First-principles data

AlGaMgSe4 (I-4)
functional: r²SCAN+rVV10 and r²SCAN
single-crystal elastic constant C11: 57.1 GPa
single-crystal elastic constant C12: 25.4 GPa
single-crystal elastic constant C13: 35.1 GPa
single-crystal elastic constant C33: 57.6 GPa
single-crystal elastic constant C44: 33.1 GPa
single-crystal elastic constant C66: 26.5 GPa

selenium disulfide (C2)
functional: r²SCAN+rVV10 and r²SCAN
single-crystal elastic constant C11: 26.6 GPa
single-crystal elastic constant C12: 3.5 GPa
single-crystal elastic constant C13: 25.6 GPa
single-crystal elastic constant C22: 18.2 GPa
single-crystal elastic constant C23: 10.1 GPa
single-crystal elastic constant C33: 63.4 GPa

orthorhombic lithium indium diselenide
functional: r²SCAN+rVV10 and r²SCAN
single-crystal elastic constant C11: 58.0 GPa
single-crystal elastic constant C12: 28.4 GPa
single-crystal elastic constant C13: 22.6 GPa
single-crystal elastic constant C22: 50.5 GPa
single-crystal elastic constant C23: 21.8 GPa
single-crystal elastic constant C33: 64.9 GPa

GaBe2CuS4 (I-42m)
functional: DFT-r2SCAN
single-crystal elastic constant C11: 138 GPa
single-crystal elastic constant C12: 66.9 GPa
single-crystal elastic constant C13: 70.4 GPa
single-crystal elastic constant C33: 143 GPa
single-crystal elastic constant C44: 68.5 GPa
single-crystal elastic constant C66: 66.0 GPa

InHoBa2Se5 (Cmc2_1)
functional: r²SCAN+rVV10 and r²SCAN
single-crystal elastic constant C44: 20.5 GPa
single-crystal elastic constant C55: 34.2 GPa
single-crystal elastic constant C66: 26.0 GPa

Bi2MgCaBa (Cmc2_1)
functional: r²SCAN+rVV10 and r²SCAN
single-crystal elastic constant C44: 16.0 GPa
single-crystal elastic constant C55: 23.9 GPa
single-crystal elastic constant C66: 36.0 GPa

TlVO2(SO4)·3H2O (P2_1)
functional: DFT-r2SCAN
single-crystal elastic constant C44: 12.6 GPa
single-crystal elastic constant C55: 16.5 GPa
single-crystal elastic constant C66: 15.5 GPa
single-crystal elastic constant C15: -4.8 GPa
single-crystal elastic constant C25: -3.2 GPa
single-crystal elastic constant C35: 3.6 GPa

Zr2Ni2AlBi (I-42d)
functional: DFT-r2SCAN
single-crystal elastic constant C11: 241 GPa
single-crystal elastic constant C12: 68.1 GPa
single-crystal elastic constant C13: 65.2 GPa
single-crystal elastic constant C33: 235 GPa
single-crystal elastic constant C44: 67.9 GPa
single-crystal elastic constant C66: 68.0 GPa

Cu2CaSrF8 (I-4)
functional: r²SCAN and HSE06
single-crystal elastic constant C16: 12.4 GPa

C4H4Li2O6 (Cc)
functional: r²SCAN+rVV10 and r²SCAN
single-crystal elastic constant C11: 97.9 GPa
single-crystal elastic constant C12: 38.4 GPa
single-crystal elastic constant C13: 19.5 GPa
single-crystal elastic constant C22: 64.5 GPa
single-crystal elastic constant C23: 15.9 GPa
single-crystal elastic constant C33: 34.7 GPa

GaAgGeSe4 (I-4)
functional: r²SCAN+rVV10 and r²SCAN
single-crystal elastic constant C16: -0.5 GPa

SnTi2CaO6 (Amm2)
functional: DFT-r2SCAN
single-crystal elastic constant C11: 208 GPa
single-crystal elastic constant C12: 101 GPa
single-crystal elastic constant C13: 75.7 GPa
single-crystal elastic constant C22: 226 GPa
single-crystal elastic constant C23: 56.3 GPa
single-crystal elastic constant C33: 85.2 GPa

SnPdS (P2_13)
functional: DFT-r2SCAN
single-crystal elastic constant C11: 184 GPa
single-crystal elastic constant C12: 63.7 GPa
single-crystal elastic constant C44: 43.4 GPa

cristobalite-like boron phosphate
functional: DFT-r2SCAN
single-crystal elastic constant C11: 159 GPa
single-crystal elastic constant C12: -38.8 GPa
single-crystal elastic constant C13: 50.9 GPa
single-crystal elastic constant C33: 178 GPa
single-crystal elastic constant C44: 70.7 GPa
single-crystal elastic constant C66: 60.9 GPa

MgZrRhAl (F-43m)
functional: DFT-r2SCAN
single-crystal elastic constant C11: 176 GPa
single-crystal elastic constant C12: 112 GPa
single-crystal elastic constant C44: 91.5 GPa

IrMnSrO6 (P312)
functional: r²SCAN+U and HSE06
single-crystal elastic constant C11: 223 GPa
single-crystal elastic constant C12: 107 GPa
single-crystal elastic constant C13: 66.8 GPa
single-crystal elastic constant C33: 118 GPa
single-crystal elastic constant C44: 43.3 GPa
single-crystal elastic constant C15: -16.5 GPa

GaGd3O6 (Cmc2_1)
functional: r²SCAN and HSE06
single-crystal elastic constant C11: 246 GPa
single-crystal elastic constant C12: 82.8 GPa
single-crystal elastic constant C13: 94.9 GPa
single-crystal elastic constant C22: 236 GPa
single-crystal elastic constant C23: 94.1 GPa
single-crystal elastic constant C33: 289 GPa

NbCa5N5 (Cm)
functional: DFT-r2SCAN
single-crystal elastic constant C44: 38.2 GPa
single-crystal elastic constant C55: 27.0 GPa
single-crystal elastic constant C66: 52.0 GPa
single-crystal elastic constant C15: 6.1 GPa
single-crystal elastic constant C25: 4.1 GPa
single-crystal elastic constant C35: 2.3 GPa

Ag2MgSiS4 (I-4)
functional: DFT-r2SCAN
single-crystal elastic constant C16: 0.4 GPa

aluminum niobate (Pnc2)
functional: DFT-r2SCAN
single-crystal elastic constant C44: 69.7 GPa
single-crystal elastic constant C55: 58.4 GPa
single-crystal elastic constant C66: 111 GPa

sillenite Bi12GeO20
functional: DFT-r2SCAN
single-crystal elastic constant C11: 129 GPa
single-crystal elastic constant C12: 29.7 GPa
single-crystal elastic constant C44: 25.3 GPa
measured: C11 128 GPa (single crystal, 300 K), C12 30.5 GPa (single crystal, 300 K), C44 25.5 GPa (single crystal, constant electric field)

SnCu4P10 (R3m)
functional: DFT-r2SCAN
single-crystal elastic constant C11: 145 GPa
single-crystal elastic constant C12: 23.7 GPa
single-crystal elastic constant C13: 18.9 GPa
single-crystal elastic constant C33: 189 GPa
single-crystal elastic constant C44: 55.1 GPa
single-crystal elastic constant C14: 18.0 GPa

thallium arsenic selenide (R3m)
functional: r²SCAN+rVV10 and r²SCAN
single-crystal elastic constant C11: 34.0 GPa
single-crystal elastic constant C12: 18.5 GPa
single-crystal elastic constant C13: 21.1 GPa
single-crystal elastic constant C33: 35.1 GPa
single-crystal elastic constant C44: 8.3 GPa
single-crystal elastic constant C14: 1.6 GPa
measured: C11 33.9 GPa (acoustic velocity), C33 37.2 GPa (acoustic velocity), C44 8.15 GPa (acoustic velocity)

CaAg2SnS4 (I-42m)
functional: r²SCAN+rVV10 and r²SCAN
single-crystal elastic constant C11: 70.5 GPa
single-crystal elastic constant C12: 63.9 GPa
single-crystal elastic constant C13: 48.5 GPa
single-crystal elastic constant C33: 43.9 GPa
single-crystal elastic constant C44: 13.0 GPa
single-crystal elastic constant C66: 11.1 GPa